DFT results

Task: estimate the TM result for tetragonal NbRu2Pt (space group P4/mmm, No. 123).
Answer: E_f -0.41 eV atom⁻¹

Task: estimate the DFT-r2SCAN result for A15 V3Pt (space group Pm-3n, No. 223) (+2.4% (001) biaxial strain).
Answer: lowest zone-center optical phonon frequency (negative if imaginary) 82.21 cm⁻¹

Q: What does DFT-PBEsol give for trigonal Zr2NbVN4 (space group P3m1, No. 156)?
A: The mean atomic volume is 10.6 Å3/atom.

Task: estimate the SevenNet-0+D3(BJ) (machine-learned potential) result for tetragonal ordered CdSe0.5Te0.5 (space group I-42d, No. 122) (pressure: 0.5 GPa).
Answer: mean atomic volume 31.2 Å3/atom

Task: estimate the MACE-MPA-0 (machine-learned potential) result for Ag2CaPbBr6 (space group R3).
Answer: mean atomic volume 31.9 Å3/atom

Q: What does PET-MAD-S 1.6 (machine-learned potential) give for rhombohedral BaSrAgGe (space group R3m, No. 160)?
A: The mean atomic volume is 39.0 Å3/atom.

Task: estimate the HSEsol result for monoclinic Ti2Au3 (space group C2/m, No. 12).
Answer: calculated VBM–CBM gap 0.00 eV

Q: What does SevenNet-l3i5 (machine-learned potential) give for monoclinic ordered CuInSe1.5S0.5 (space group C2, No. 5) (pressure: 4 GPa) (remark: without LO-TO splitting)?
A: The maximum zone-center phonon frequency (no LO-TO splitting) is 308 cm⁻¹.

Q: What does DFT-HSE06 give for AgNi3Al4 (space group Cmmm)?
A: The bulk modulus K is 150 GPa.

Q: What does DFT-PBEsol give for Mg2In3GaO8 (space group R-3m) (-3.6% biaxial strain in the (11-20) plane, other dimensions held)?
A: The energy difference ΔE with respect to the unstrained lattice is 36.06 meV/atom and the mean in-plane normal stress in the tension-positive convention is -14.10 GPa.

Task: estimate the BEEF-vdW result for NdFeSi3 (space group Fmm2).
Answer: net magnetization 0.64 μ_B/atom

Q: What does DFT-HSE06 give for monoclinic Ga3NSbAs (space group Cc, No. 9)?
A: The mean atomic volume is 20.0 Å3/atom.

Q: What does AM05 give for Sr3Sc2O5S (space group P4/mmm) (+2.25% biaxial strain in the (001) plane, other dimensions held)?
A: The energy difference ΔE with respect to the unstrained lattice is 13.62 meV/atom and the mean in-plane normal stress in the tension-positive convention is 5.757 GPa.

Q: What does PET-OMAD-S (machine-learned potential) give for tetragonal Y3Ru2Au (space group P4/mmm, No. 123) (uniaxial strain ε = +1.5% along [100])?
A: The lowest zone-center optical phonon frequency (negative if imaginary) is 56.90 cm⁻¹.

Task: estimate the HSE12 result for tetragonal Pt2RhAl (space group P4/mmm, No. 123).
Answer: mean atomic volume 14.1 Å3/atom

Task: estimate the MS-B86bl result for B2 PdCu (space group Pm-3m).
Answer: density of states N(E) averaged over approximately EF ± 0.2 eV 1.022 states/eV per atom and average Fermi velocity 3.085 10⁵ m/s

Q: What does MACE-MPA-0 (machine-learned potential) give for orthorhombic As2Te2Se (space group Immm, No. 71)?
A: The E_f is 0.00 eV atom⁻¹.

Q: What does TASK give for tetragonal AgZnBiO4 (space group I-4, No. 82)?
A: The density of states N(E) averaged over approximately EF ± 0.2 eV is 0.257 states/eV per atom.

Q: What does DFT (LDA) give for wurtzite BN?
A: The ε(0) is 6.7.
In experiments on BN (cubic), the static permittivity is 7.1 (polycrystal, 298 K, hot-pressed compact of crystallites, infrared reflectivity oscillator analysis).

Task: estimate the r2SCAN+rVV10 result for orthorhombic HfIr2 (space group Cmmm, No. 65).
Answer: density of states N(E) averaged over approximately EF ± 0.2 eV 0.551 states/eV per atom

Task: estimate the DFT-r2SCAN result for In4PAs3 (space group I-42m).
Answer: mass per unit volume 5.342 g/cc, average distance from each atom to its closest neighbor 2.597 Å, lattice parameter a 6.058 Å, c lattice constant 12.11 Å and ⟨d⟩ from the In site to its 4 NNs 2.623 Å

Q: What does PET-OMAD-S (machine-learned potential) give for monoclinic SiO2 (space group C2, No. 5)?
A: The mean atomic volume is 17.3 Å3/atom.
Experimentally, SiO2 (P3121) has a volume of 12.62 Å³/atom (diffraction).

Q: What does DFT-HSE06 give for monoclinic Co2AgAl2 (space group C2/m, No. 12) (remark: doubtful)?
A: The mean atomic volume is 14.2 Å3/atom.

Q: What does SevenNet-0 (machine-learned potential) give for HfTi2Ru3Fe3Ge3 (space group Imm2)?
A: The isotropic shear modulus μ (Hill approximation) is 22.94 GPa, the VRH-averaged elastic modulus E is 66.00 GPa, the highest Γ-point phonon frequency of the simulation cell is 234.4 cm⁻¹, the mixing enthalpy with respect to F-43m TiRuFeGe and F-43m HfRuFeGe is -5.827 meV/atom, the ν (Hill average) is 0.439 and the isotropic aggregate VP is 4.643 km s⁻¹.

Q: What does PET-MAD-S 1.6 (machine-learned potential) give for Al4N3As (space group Pmm2)?
A: The lowest zone-center optical phonon frequency (negative if imaginary) is 152.8 cm⁻¹.

Task: estimate the DFT-r2SCAN result for tetragonal ScZr2MgN (space group P4/mmm, No. 123) (+2.4% (001) biaxial strain).
Answer: strain perpendicular to the (001) plane -1.439 %

Task: estimate the DFT-PBEsol result for orthorhombic ordered Mg0.75Hg0.25Se (space group Cmmm, No. 65).
Answer: lowest zone-center optical phonon frequency (negative if imaginary) -35.43 cm⁻¹

Task: estimate the BEEF-vdW result for SnSeTe (space group P-3m1) (on the lattice of TiSeTe) (remark: without LO-TO splitting).
Answer: maximum zone-center phonon frequency (no LO-TO splitting) 251 cm⁻¹

Q: What does PET-OMat-S (machine-learned potential) give for monoclinic Y2CoGa3 (space group Cm, No. 8)?
A: The isotropic shear modulus μ (Hill approximation) is 36.00 GPa, the VRH-averaged elastic modulus E is 93.82 GPa, the ν (Hill average) is 0.303, the isotropic aggregate VP is 4.467 km s⁻¹, the transverse elastic wave velocity in the polycrystal is 2.374 km s⁻¹ and the θD from elastic constants is 294.3 K.

Task: estimate the DFT-r2SCAN result for cubic AlNbO4 (space group F-43m, No. 216).
Answer: mean atomic volume 23.6 Å3/atom

Q: What does optB86b-vdW give for triclinic KBr3 (space group P-1, No. 2) (remark: doubtful: it includes the strain energy of another functional's geometry)?
A: The E_f is -1.18 eV atom⁻¹.

Q: What does RS-DDH give for trigonal BaNiZnF6 (space group P312, No. 149)?
A: The largest atomic spin magnetic moment is 1.811 μB.